{"compound": "HfMn12", "space_group": "C2", "method": "r2SCAN", "cell volume per atom [Å3/atom]": 15}
{"compound": "Sc6RhIn2", "space_group": "P-62m", "method": "r2SCAN", "cell volume per atom [Å3/atom]": 23}
{"compound": "C23H16", "space_group": "P-1", "method": "r2SCAN+rVV10", "cell volume per atom [Å3/atom]": 9, "experiment": "volume = 9.84 Å³/atom (296 K, diffraction)"}
{"compound": "CrAu12Zn3", "space_group": "P4/mmm", "method": "r2SCAN", "cell volume per atom [Å3/atom]": 17}